formula; symmetry; case; method; remark; result; measured
trirutile zinc tantalate; -; -; r2SCAN meta-GGA; -; magnetic moment 0.00 μ_B/atom; -
Be2CaAs2; No. 164; -; r2SCAN+rVV10, from the elastic constants; -; "polycrystalline longitudinal sound velocity 6.18 km/s; polycrystalline transverse sound velocity 3.74 km/s; elastic Debye temperature 470 K"; -
wolframite-type scandium niobate; -; -; HSE06 hybrid DFT; -; computed bandgap 5.20 eV; band gap 4.8 eV (monoclinic wolframite-type, powder, UV-vis diffuse reflectance)
SrLaAlTiO6; F-43m; (210) surface; r2SCAN meta-GGA; -; surface energy 1.71 J m-2; -
Mg2GeTe2Se2; No. 5; -; r2SCAN+rVV10; -; magnetic moment 0.00 μ_B/atom; -
CoBiO4; No. 109; -; r2SCAN+U; -; magnetic moment 0.00 μ_B/atom; -
NbO(AsO4); P21/c; neutral O vacancy, O-rich; r2SCAN meta-GGA; -; formation energy 2.05 eV; -
GaZn5Ir9Si3; No. 99; -; r2SCAN meta-GGA; -; "theoretical density 15.32 g/cc; signed distance to the hull of all other phases (positive above) 42 meV atom⁻¹; E_coh 5.35 eV per atom; electronic DOS g(EF) 0.20 per eV per atom"; -
Ag5Os4Re5Hf12; No. 123; -; r2SCAN meta-GGA; -; "shear elastic modulus 85 GPa; Young's modulus E 220 GPa"; -
Ag2Al6AsP3S4; P2/m; -; derived from a search for surface states (r2SCAN); may differ on a face or cut of like energy; fraction of the bulk semilocal band gap retained at the surface 100 %; -
YTbSb2; No. 123; -; r2SCAN+rVV10; -; cell volume per atom 29.6 A^3/atom; -
HfTi2O6; Fddd; compare: mixture; LDA against the same mixture relaxed again; -; ΔE_LDA vs. competing-phase mixture 46 meV atom⁻¹; -